First-principles data

[PET-OMAD-S (machine-learned potential)] intermetallic BaIn₂ (P4/nmm, tetragonal): atomic volume = 33.2 Å3/atom
[MACE-MPA-0 (machine-learned potential)] AlB2-type TaB2 (P6/mmm): atomic volume = 9.2 Å3/atom [experiment: volume = 8.81 Å³/atom (diffraction)]
[PBEsol+D3(BJ)] Ga₂AlPAs₂ (I4̄m2, tetragonal), biaxial ε_∥ = -1.2%, (100) plane: atomic volume = 21.3 Å3/atom
[MACE-MPA-0 (machine-learned potential)] 6H-perovskite LaBa₃Ru₂O₉: atomic volume = 15.8 Å3/atom